LiBa3LuSi2N6 [Cc] was studied in r2SCAN meta-GGA, where its theoretical E_gap equals 2.32 eV.
Within r2SCAN meta-GGA, Ba3SiTe5 [P4/ncc] is found to have a theoretical E_gap of 1.05 eV.
Within HSE06 hybrid DFT, BiYO4 [I4_1/a] is found to have a theoretical E_gap of 2.45 eV.
HfS3 [P2_1/m] was studied in HSE06 hybrid DFT, where its theoretical E_gap equals 1.97 eV. As measured, HfS3 (P21/m) has a band gap of 1.95 eV.